{"compound": "monoclinic Ni7AuAl4", "space_group": "Pm, #6", "method": "PBEsol", "average volume per atom [Å^3/atom]": 11.8}
{"compound": "Fe5PdNi6", "space_group": "Cmmm", "method": "PBEsol", "average volume per atom [Å^3/atom]": 11.1}
{"compound": "cubic TiAg", "space_group": "Pm-3m, #221", "method": "PBEsol", "average volume per atom [Å^3/atom]": 16.9, "lab value": "TiAg (P4/mmm): volume 17.17 Å³/atom (diffraction)"}
{"compound": "trigonal CaH2Te2", "space_group": "P-3m1, #164", "method": "LDA", "average volume per atom [Å^3/atom]": 24.7}